Simulation summary

compound  symmetry  system  expt.  functional  remark  result
rhombohedral graphite (carbon)  -  -  volume 8.74 Å³/atom (diffraction)  r2SCAN+rVV10, at 300 K with vibrations  -  equilibrium volume at 300 K (r2SCAN + phonons) 8.87 Å3/atom
rhombohedral ordered Sn0.5Ge0.5Te  R3m  temperature: 300, bands: hse06, carriers: electrons, doping: 19  -  strained cells' levels (r2SCAN, without spin-orbit coupling)  -  deformation potential constant E_1 for electrons 2.8 eV
CdSiP2  I-42d  (102) surface  -  DFT (r2SCAN)  -  surface energy γ 0.83 J/m^2
orthorhombic CrO2 (chromium(IV) oxide)  Cmcm  double counting: following, bands: r2scan, kelvin: 600, wavelength: 633  -  r2SCAN+DMFT at 600 K with no U on the anions, paramagnetic, from the conductivity under 0.5 eV  as a metal, which may be false  effective plasma frequency ω_p from the DMFT optical spectral weight below 0.5 eV 1.87 eV
triclinic sodium lithium phosphide (Na2LiP7)  P-1  -  -  DFT (r2SCAN)  -  volumetric mass density 1.84 g/cm^3; decomposition energy (negative if stable) 24 meV per atom; cohesive energy 3.15 eV per atom
La4IrO7  C2/m  -  -  DFT (r2SCAN)  -  atomic volume 15.5 Å3/atom
tetragonal intermetallic ZrNb7  P4/mmm  -  -  DFT (r2SCAN)  -  heat of formation 0.04 eV per atom
tetragonal gold scandium telluride (AuScTe)  P4/nmm  -  -  DFT (r2SCAN)  -  modulus of rigidity 19 GPa; Young modulus 54 GPa
rhombohedral lead tin oxide (PbSn3O8)  R-3  (3-2-12) slab  -  r2SCAN+rVV10  -  surface energy γ 1.54 J/m^2
Be3PtTe4  P42/mmc  -  -  r2SCAN+rVV10  -  heat of formation -0.39 eV per atom
triclinic Zr8Ta3SbO26  P1  -  -  DFT (r2SCAN)  -  calculated energy gap 3.83 eV
cubic ordered CdTe0.75Se0.25  P-43m  -  -  r2SCAN+rVV10  -  fully quasi-harmonic mean linear thermal expansivity at T = 300 K computed with r2SCAN 4.6 10⁻⁶/K; proportion of the positive part of the thermal expansion coefficient α at 300 K cancelled by phonons with Grüneisen parameter γ < 0, from the r2SCAN functional 54 %; adiabatic temperature rise per unit pressure at 300 K from dispersion-corrected r2SCAN 3.3 K/GPa
orthorhombic tantalum boride (Ta3B4)  Immm  -  -  DFT (r2SCAN)  -  Allen-Dynes logarithmic average frequency ω_ln calculated with the r2SCAN functional 30.0 meV; λ_L (clean limit, r2SCAN) 38 nm; ξ_0 (clean limit, r2SCAN) 2647 nm; electron–phonon coupling constant times mean square phonon energy in r2SCAN 778 meV²
WRuP  Pnma  -  -  DFT (r2SCAN)  -  volumetric mass density 13.02 g/cm^3; cohesive energy 6.25 eV per atom; total density of states (TDOS) at E_F 0.70 per eV per atom
monoclinic Sc5Se4S2  C2/m  -  -  DFT (r2SCAN)  -  modulus of rigidity 51 GPa; Young modulus 126 GPa
tetragonal zinc beryllium sulfide (ZnBeS2)  I-42d  -  -  r2SCAN+rVV10  -  atomic volume 16.7 Å3/atom